{"compound": "Ta₃In", "space_group": "#123", "method": "GAM", "remark": "without LO-TO splitting", "highest zone-center phonon [cm⁻¹]": 196}
{"compound": "BaLaCd₂Sn₂", "space_group": "#164", "method": "MACE-MPA-0 (machine-learned potential)", "remark": "without LO-TO splitting", "highest zone-center phonon [cm⁻¹]": 145}
{"compound": "B3 AlSb", "system": "(001) in-plane biaxial strain of -3.6%", "method": "DFT-HSE06", "remark": "without LO-TO splitting", "highest zone-center phonon [cm⁻¹]": 339, "measured": "unstrained AlSb (F-43m): highest zone-centre phonon 319 cm⁻¹ (infrared reststrahlen reflectivity)"}
{"compound": "Rb₂TaSCl₅", "space_group": "#107", "method": "DFT-PBEsol", "remark": "without LO-TO splitting", "highest zone-center phonon [cm⁻¹]": 463}
{"compound": "HfRhPt", "space_group": "P63/mmc", "method": "DFT-PBEsol", "remark": "without LO-TO splitting", "highest zone-center phonon [cm⁻¹]": 183}
{"compound": "InBi", "space_group": "P4/nmm", "system": "+0.8% biaxial strain in the (001) plane", "method": "DFT-HSE06", "remark": "without LO-TO splitting", "highest zone-center phonon [cm⁻¹]": 126}
{"compound": "Pb₂AlNbO₆", "space_group": "#225", "system": "shear strain of +2.4% between the [001] and [110] directions", "method": "DFT-PBEsol", "remark": "without LO-TO splitting", "highest zone-center phonon [cm⁻¹]": 804}
{"compound": "Ca₂RuNiGe₂", "space_group": "#115", "method": "DFT-HSE06", "remark": "without LO-TO splitting", "highest zone-center phonon [cm⁻¹]": 265}
{"compound": "Cd₂AlBiO₆", "space_group": "#146", "method": "PBE0+SOC", "remark": "without LO-TO splitting", "highest zone-center phonon [cm⁻¹]": 692}
{"compound": "TiNiCu₂", "space_group": "#129", "method": "EAM (force field)", "remark": "doubtful: it relaxed to a cell whose proportions differ from the given one's by over 8%; without LO-TO splitting", "highest zone-center phonon [cm⁻¹]": 262}
{"compound": "La2AgF8", "space_group": "C2/m", "method": "DFT-HSE06", "remark": "without LO-TO splitting", "highest zone-center phonon [cm⁻¹]": 443}
{"compound": "MoNb₂Ru₃", "space_group": "#123", "method": "DFT-PBEsol", "remark": "without LO-TO splitting", "highest zone-center phonon [cm⁻¹]": 208}
{"compound": "BaTiAs₂", "space_group": "#194", "system": "cell parameters taken from BaHfAs₂", "method": "PET-OMat-S (machine-learned potential)", "remark": "without LO-TO splitting", "highest zone-center phonon [cm⁻¹]": 219}
{"compound": "ordered InAs₀.₆Sb₀.₄", "space_group": "#160", "method": "PET-OMAD-S (machine-learned potential)", "remark": "without LO-TO splitting", "highest zone-center phonon [cm⁻¹]": 212}
{"compound": "HfPd₅", "space_group": "#65", "method": "DFT-PBEsol", "remark": "without LO-TO splitting", "highest zone-center phonon [cm⁻¹]": 207}
{"compound": "LaYCN₂O₂", "space_group": "#156", "system": "under 5 GPa pressure", "method": "DFT-PBEsol", "remark": "without LO-TO splitting", "highest zone-center phonon [cm⁻¹]": 2124}